{"formula": "tetragonal AuB", "sg": "I4/mmm, no. 139", "xc": "DFT (PBEsol)", "lowest zone-center optical phonon frequency (negative if imaginary) [cm^-1]": 76.93, "ρab (phonon-limited, 300 K) [micro-ohm cm]": 12.92, "phonon contribution to the c-axis resistivity at 300 K [micro-ohm cm]": 26.67, "electron-phonon coupling strength λ": 0.622, "electron mean free path at 300 K [nm]": 7.100}
{"formula": "tetragonal CuAg", "sg": "P4/nmm, no. 129", "xc": "rev-vdW-DF2", "volume [Å³/atom]": 14.5}
{"formula": "hexagonal LuCuO2", "sg": "P63/mmc, no. 194", "xc": "DFT-LDA", "bulk modulus B0 [GPa]": 148}
{"formula": "CsVAs2", "sg": "Fd-3m", "xc": "r2SCAN meta-GGA", "remark": "without LO-TO splitting", "highest Γ-point phonon frequency [cm^-1]": 341}
{"formula": "D022 TaPd3", "sg": "I4/mmm", "case": "+3% biaxial strain in the (001) plane", "xc": "CHGNet 0.3.0 (machine-learned potential)", "volume [Å³/atom]": 15.8, "lab value": "unstrained TaPd3 (I4/mmm): volume = 15.01 Å³/atom (diffraction)"}
{"formula": "tetragonal ordered SnS0.2Se0.8", "sg": "I4/mmm, no. 139", "xc": "SevenNet-l3i5 (machine-learned potential)", "volume [Å³/atom]": 27.2}
{"formula": "Ti3NbCN3", "sg": "P4/mmm", "xc": "r2SCAN meta-GGA", "formation enthalpy [eV per atom]": -1.57}
{"formula": "tetragonal Sc3TiIn4", "sg": "I4/mmm, no. 139", "case": "at the lattice parameters of LuSc3In4", "xc": "r2SCAN meta-GGA", "remark": "doubtful: two programs disagree under PBEsol", "largest local spin magnetic moment μ_spin [μ_B]": 1.412}
{"formula": "orthorhombic ordered YAs0.75Sb0.25", "sg": "Cmmm, no. 65", "xc": "DFT (PBEsol)", "volume [Å³/atom]": 24.9}
{"formula": "rhombohedral GaSbO3", "sg": "R3m, no. 160", "xc": "DFT (PBEsol)", "volume [Å³/atom]": 12.5}
{"formula": "tetragonal LaCuAu2", "sg": "I4/mmm, no. 139", "xc": "HSE06 hybrid DFT", "calculated energy gap [eV]": 0.00}
{"formula": "KSbTe2", "sg": "R-3m", "xc": "DFT (PBEsol)", "lowest zone-center optical phonon frequency (negative if imaginary) [cm^-1]": 75.79}
{"formula": "monoclinic ordered Ta0.5Nb0.5Mo", "sg": "C2/m, no. 12", "xc": "optB88-vdW", "volume [Å³/atom]": 16.9}
{"formula": "monoclinic Nb6Cr", "sg": "C2/m, no. 12", "xc": "N12", "volume [Å³/atom]": 16.8}
{"formula": "cubic Dy4Pt4BiSb3", "sg": "P-43m, no. 215", "xc": "DFT (PBEsol)", "net spin moment [μ_B/atom]": 1.62}
{"formula": "orthorhombic Mn2FeB2", "sg": "Cmmm, no. 65", "xc": "DFT (PBEsol)", "volume [Å³/atom]": 8.6}
{"formula": "tetragonal Nb2PtPd", "sg": "P4/mmm, no. 123", "xc": "r2SCAN-L", "formation enthalpy [eV per atom]": -0.45}
{"formula": "hexagonal Sc3RuGa2Al3", "sg": "P-62m, no. 189", "xc": "DFT (PBEsol)", "remark": "without LO-TO splitting", "highest Γ-point phonon frequency [cm^-1]": 381}
{"formula": "cubic perovskite KTaO3", "xc": "DFT (PBEsol)", "remark": "doubtful: two programs disagree under PBEsol", "lowest zone-center optical phonon frequency (negative if imaginary) [cm^-1]": 49.64}
{"formula": "rhombohedral K3AuSeS", "sg": "R3c, no. 161", "xc": "r2SCAN+D3(BJ)-ATM", "orientationally averaged effective hole mass (harmonic average) [m₀]": 2.814}
{"formula": "post-perovskite MgSiO3", "case": "[010]–[100] shear strain: +2.25%", "xc": "PET-OMat-S (machine-learned potential)", "lowest zone-center optical phonon frequency (negative if imaginary) [cm^-1]": 190.8}
{"formula": "rhombohedral CdSnS3", "sg": "R-3, no. 148", "xc": "rVV10", "C44 [GPa]": 6.11, "Poisson's ratio (Hill)": 0.402}
{"formula": "TeSe2", "sg": "C2", "case": "+1.6% uniaxial strain along [010]", "xc": "HSE06+D3", "remark": "doubtful: the k-points may have missed a band edge, or a crossing of bands", "calculated energy gap [eV]": 1.62}
{"formula": "beta-NaFeO2-type MgSiN2", "case": "-0.8% equibiaxial strain in (001)", "xc": "DFT (PBEsol)", "strain energy [meV per atom]": 1.719, "average in-plane stress (tensile positive) [GPa]": -3.271}
{"formula": "monoclinic Y2ScAlO6", "sg": "C2/m, no. 12", "xc": "SevenNet-0 (machine-learned potential)", "Debye temperature ΘD from the average sound velocity [K]": 538.5}
{"formula": "hexagonal Ca3PdAl3Ge2", "sg": "P-62m, no. 189", "xc": "MACE-MPA-0 (machine-learned potential)", "C44 [GPa]": 52.50, "Poisson's ratio (Hill)": 0.236, "longitudinal wave velocity of the polycrystalline aggregate [km/s]": 5.422, "polycrystalline shear wave velocity [km/s]": 3.185, "Debye temperature ΘD from the average sound velocity [K]": 382.3}
{"formula": "rhombohedral ordered Hg0.75Zn0.25Se0.75Te0.25", "sg": "R3m, no. 160", "xc": "DFT (PBEsol)", "C44 [GPa]": 14.66, "frequency of the highest optical mode at Γ in the computed cell [cm^-1]": 193.8, "Poisson's ratio (Hill)": 0.355, "longitudinal wave velocity of the polycrystalline aggregate [km/s]": 3.104, "polycrystalline shear wave velocity [km/s]": 1.471, "Debye temperature ΘD from the average sound velocity [K]": 161.4}
{"formula": "rhombohedral Ba2AuO2F", "sg": "R-3m, no. 166", "case": "at the lattice parameters of Ba2AgO2F", "xc": "DD-r2SCANH", "calculated energy gap [eV]": 4.80}
{"formula": "rhombohedral InBPSb", "sg": "R3m, no. 160", "xc": "r2SCAN meta-GGA", "average DOS within approximately ±0.2 eV of the Fermi level [states/eV per atom]": 0.211}
{"formula": "KCdCl2Br", "sg": "P4/mmm", "xc": "PET-MAD-S 1.6 (machine-learned potential)", "formation enthalpy [eV per atom]": -1.63}
{"formula": "Nb4TaMo3", "sg": "P4/mmm", "xc": "N12", "average DOS within approximately ±0.2 eV of the Fermi level [states/eV per atom]": 0.868}
{"formula": "orthorhombic CaVNiSb2", "sg": "F222, no. 22", "xc": "AM05", "net spin moment [μ_B/atom]": 0.26}